Computed values

## Cd2ZnSe3 in Cmc21, on the lattice of Cd2ZnS3
r2SCAN results
computed direct band gap: 1.641 eV
experimental value: unstrained Cd2ZnSe3 (alloy, P63mc): band gap 1.99 eV (295 K, photoluminescence)